DFT results

Formula	Space group	System	expt.	Method	Remark	Result
Sr2PtCuAs2 (strontium platinum copper arsenide)	P-6m2	-	-	PET-MAD-S 1.6 (machine-learned potential)	-	bulk elastic modulus 64 GPa
Zr-V-W compound Zr2VW	R-3m	-	-	WC	doubtful: it includes the strain energy of another functional's geometry	formation enthalpy 0.2 eV atom⁻¹
CaB2SiO6	R-3	(11-20) in-plane biaxial strain of +1%	-	GGA-PBEsol	-	lowest zone-center optical phonon frequency (negative if imaginary) 180.9 cm^-1; mean high-frequency relative permittivity 3.176; isotropically averaged refractive index n(λ → ∞) 1.782
LiSiNO	Pmmn	-	-	MACE-MPA-0+D3(BJ) (machine-learned potential)	without LO-TO splitting	highest-frequency Γ mode without LO–TO splitting 864 cm^-1
Ca-Y-Pt-Mg compound CaY3Pt4Mg2	C2	-	-	r2SCAN meta-GGA	-	formation enthalpy -1.1 eV atom⁻¹
MgPb3Sn2Se6 (magnesium lead tin selenide)	P3m1	shear strain of +3.6% between the [11-20] and [1-100] directions	-	PET-OMAD-S (machine-learned potential)	-	lowest zone-center optical phonon frequency (negative if imaginary) 27.09 cm^-1
rocksaline MgMoN2	-	(10-10) in-plane biaxial strain of +4.5%	-	r2SCAN+D3(BJ)	-	strain energy 65.85 meV atom⁻¹; mean biaxial stress (tension positive) 22.61 GPa
Ga3AlP4 (gallium aluminum phosphide)	Amm2	-	-	DD-RSH-CAM	-	calculated Eg 2.3 eV
Lu-Zr-Ru compound LuZrRu2	Fm-3m	-	-	WC	doubtful: it includes the strain energy of another functional's geometry	mixing energy relative to LuRu and ZrRu in the Pm-3m structure -37.42 meV atom⁻¹
GeO2	Pna21	+1% uniaxial strain along [100]	unstrained GeO2 (rutile, P42/mnm): band gap = 4.68 eV (10 K, optical absorption)	ωB97X	-	calculated minimum direct band gap 10.80 eV
SnHg4S2Te3	Cm	-	-	GGA-PBEsol	-	lowest zone-center optical phonon frequency (negative if imaginary) -50.24 cm^-1
BaLa2Au	P4mm	-	-	r2SCAN meta-GGA	-	formation enthalpy -0.4 eV atom⁻¹
SnSiO4	Cmmm	uniaxial [001] strain of -1%	-	SCAN	-	cell volume per atom 10 A^3/atom
La-Ca-Ni-In compound LaCaNi4In2	P-6m2	-	-	PET-OMat-S (machine-learned potential)	-	elastic stiffness c44 21.29 GPa; Voigt-Reuss-Hill Poisson ratio ν_VRH 0.307; longitudinal wave velocity of the polycrystalline aggregate 3.807 km s⁻¹; shear sound speed (polycrystalline) 2.008 km s⁻¹; elastic Debye temperature θD 246.7 K
Pt2AuLi3	P4/mmm	at 3 GPa	-	vdW-DF-C09	-	cell volume per atom 13 A^3/atom
MgSrNF	R3m	-	-	DFT-LDA	doubtful: it relaxed to a cell whose proportions differ from the given one's by over 8%	cell volume per atom 16 A^3/atom
NiAs-type NbS	-	-	-	GGA-PBEsol	-	DOS near EF (about ±0.2 eV) 0.664 states/eV per atom; ⟨vF⟩ 5.392 10⁵ m/s; direction-averaged Drude plasma frequency 6.317 eV; intraband plasma frequency ωp (E ∥ ab) 6.395 eV; c-axis Drude plasma frequency 6.159 eV; bulk resistivity × MFP, directional mean 7.727 10⁻¹⁶ Ω m²
Ga2AlBP4	P3m1	-	-	r2SCAN meta-GGA	-	cell volume per atom 18 A^3/atom
SnPbSi2O8	Cmm2	-	-	DFT-LDA	-	cell volume per atom 10 A^3/atom
Pb3ZnS2Se2	R3m	-	-	GGA-PBEsol	-	volumetric mass density 7.754 g/cc; average distance from each atom to its closest neighbor 2.831 Å; unit-cell parameter a 4.081 Å; cell length c 40.48 Å; average Zn-site bond length (6 nearest neighbors) 2.691 Å
Ir2InPb	P4/mmm	-	-	vdW-DF-cx	-	formation enthalpy 0.3 eV atom⁻¹
RbKBr2F2	Cmcm	-	-	r2SCAN+D3(BJ)-ATM	-	formation enthalpy -2.1 eV atom⁻¹
PtAl6Ge2 (platinum aluminum germanide)	P-62m	-	-	DFT-LDA	-	DOS near EF (about ±0.2 eV) 0.274 states/eV per atom
AlBP2	R3m	uniaxial [0001] strain of +1%	-	r2SCAN meta-GGA	-	unit-cell parameter a 3.519 Å; cell length c 18.01 Å; volumetric mass density 2.573 g/cc; average distance from each atom to its closest neighbor 2.090 Å; minimum first-shell distance around Al 2.266 Å; maximum distance from Al to its first-shell neighbors 2.388 Å
KCd2InSe4 (potassium cadmium indium selenide)	I-42m	(001) in-plane biaxial strain of +3%	-	r2SCAN meta-GGA	-	unit-cell parameter a 7.107 Å; cell length c 9.512 Å; volumetric mass density 4.803 g/cc; average distance from each atom to its closest neighbor 2.689 Å; minimum first-shell distance around In 2.578 Å; maximum distance from In to its first-shell neighbors 2.578 Å
Pt-Ag-Ga compound Pt2AgGa	P4/mmm	-	-	GGA-PBEsol	without LO-TO splitting	highest-frequency Γ mode without LO–TO splitting 226 cm^-1
TeSe2	R-3m	+1.5% uniaxial strain along [1-100], other dimensions held	-	rev-vdW-DF2	-	strain energy 1.294 meV atom⁻¹; σ_uniaxial (tensile > 0) 1.062 GPa
Hf2Au3	P4/nmm	on the lattice of Ti2Au3	-	LDA (VWN)	-	DOS near EF (about ±0.2 eV) 0.365 states/eV per atom
Na2InGaS4 (sodium indium gallium sulfide)	I-4	-	-	PET-OMAD-S (machine-learned potential)	-	formation enthalpy -0.9 eV atom⁻¹
HgMg3Se4 (mercury magnesium selenide)	P-43m	-	-	GGA-PBEsol	-	mean high-frequency relative permittivity 6.112; isotropically averaged refractive index n(λ → ∞) 2.472; birefringence (ne − no) 0.000
PtSiS3	C2/m	-	-	DD-RSH-CAM	-	calculated Eg 3.3 eV
C	Fd-3m	+2.4% biaxial strain in the (110) plane	unstrained C (diamond, Fd-3m): band gap = 5.45 eV (298 K)	r2SCAN meta-GGA	-	calculated Eg 4.0 eV